Crystal & Space group & System & measured & Theory & Remark & Result \\
\hline
C$_{10}$H$_{4}$Br$_{2}$N$_{4}$S$_{4}$ & No. 14 & P = 1 GPa & C10H4Br2N4S4 (P21/c): a = 11.234, b = 6.05, c = 11.38 Å (single crystal, 296 K, single-crystal X-ray diffraction, on the paper's own axes) & r²SCAN+D3(BJ) & - & length of lattice vector a 11.04 angstrom; b-axis length 6.112 angstrom; cell length c 10.57 angstrom; crystallographic density D$_{x}$ 2.314 g/cm^3; mean distance to the closest neighbouring atom 1.347 angstrom; minimum distance from S to its nearest neighbors 1.554 angstrom \\
magnesium mercury zinc selenide MgHgZnSe$_{3}$ & No. 44 & cell parameters taken from MgHgZnS$_{3}$ & - & HLE17 & - & calculated energy gap 1.89 eV \\
SrZrSO6 & P312 & - & - & DFT (r2SCAN) & - & cell volume per atom 13.1 Å3/atom \\
Sc-Ag-Zn-Al compound ScAgZnAl & No. 216 & - & - & MACE-MPA-0 (machine-learned potential) & without LO-TO splitting & maximum zone-center phonon frequency (no LO-TO splitting) 226 cm^-1 \\
potassium barium iridium oxide K$_{2}$BaIrO$_{4}$ & No. 119 & - & - & DFT-PBEsol & - & largest on-site spin moment 1.553 Bohr magnetons \\
Ni12AlSb3 & P4/mmm & - & - & DFT-PBEsol & - & lowest zone-centre optic mode frequency (negative when imaginary) 71.92 cm^-1 \\
TaTi3O8 & R-3 & - & - & hybrid DFT (HSE06) & - & net magnetization 0.08 μ_B/atom \\
GaInAg$_{4}$B$_{2}$S$_{8}$ & No. 5 & - & - & DFT (r2SCAN) & - & calculated minimum vertical band gap 1.937 eV \\
ZrMn2Pd9 & P4/mmm & +2.4% uniaxial strain along [100] & - & PET-OMat-S (machine-learned potential) & - & strain energy per atom 2.705 meV per atom; σ (uniaxial, tension positive) 2.446 GPa \\
HgCd$_{3}$S$_{2}$Se$_{2}$ & No. 160 & - & - & Stillinger-Weber (force field) & without LO-TO splitting & maximum zone-center phonon frequency (no LO-TO splitting) 357 cm^-1 \\
Ba-Pt-Au compound Ba$_{4}$PtAu & No. 12 & - & - & DFT (r2SCAN) & - & E$_{form}$ -0.65 eV/atom \\
Ti6IrS2 & P-62m & - & - & PET-OMat-S (machine-learned potential) & - & G$_{H}$ 59.20 GPa; Young's modulus (Voigt–Reuss–Hill average) 156.1 GPa; elastic stiffness coefficient c$_{11}$ 225.1 GPa; elastic stiffness coefficient c$_{12}$ 110.5 GPa; elastic stiffness coefficient c$_{13}$ 105.5 GPa; elastic stiffness coefficient c$_{33}$ 199.8 GPa \\
neodymium aluminum silicide NdAlSi$_{2}$ & No. 164 & - & - & PBEsol+SOC & - & net magnetization 0.84 μ_B/atom \\
Ag$_{2}$PF$_{8}$ & No. 12 & - & - & HSE06+D3(BJ) & doubtful: it includes the strain energy of another functional's geometry & E$_{form}$ -1.93 eV/atom \\
BiCa$_{4}$Te$_{2}$Br & No. 67 & - & - & DFT-PBEsol & doubtful: the gap is so narrow that the bands may be inverted & conduction-band effective mass 0.22 m_0 \\
Y-Sc-Ni-Zn compound Y$_{5}$ScNi$_{2}$Zn$_{4}$ & No. 12 & +1% (001) biaxial strain & - & DFT (r2SCAN) & - & longest Sc bond length in the first coordination shell 3.501 angstrom; out-of-plane strain ε$_{⊥}$ for the (001) orientation -0.698 % \\